Crystal, Symmetry, Case, Functional, Remark, Magnetic moment per atom [μB per atom], measured
MnFe2Ni9, P-3m1, -, PBEsol, -, 1.20, -
orthorhombic calcium magnesium titanium oxide CaMgTi4O8, Amm2, -, TPSS, -, 0.04, -
Co3Ru, P63/mmc, -, PBEsol, doubtful, 0.82, -
tetrataenite (NiFe), -, "(110)-oriented surface, 3.5 Å film", PBEsol, -, 1.80, -
orthorhombic titanium ruthenium oxide TiRuO4, Cmmm, "(010)-oriented surface, 10.0 Å film", LDA, -, 0.14, -
tetragonal CoPdNi intermetallic, I4mm, -, PBE, -, 0.93, -
monoclinic H4MnO2Br2, C2/m, -, LDA, not the ground state, 0.56, -
tetragonal titanium chromium nitride TiCrN2, P4/mmm, "(110)-oriented surface, 8.3 Å film", PBE, -, 0.68, -
tetragonal hafnium vanadium oxide HfVO4, P-42_1m, -, WC, -, 0.17, -
Heusler Ni2MnSn, Fm-3m, -, PBE, -, 1.01, "saturation moment per atom = 1.01 μB (Heusler, 10 K)"
β-FeB, Pnma, -, PW91, -, 0.57, "saturation moment per atom = 0.55 μB (beta-FeB type, 4 K, magnetometry)"
monoclinic Fe2Co5 intermetallic, C2/m, "(100)-oriented surface, 7.9 Å film", LDA, -, 1.98, -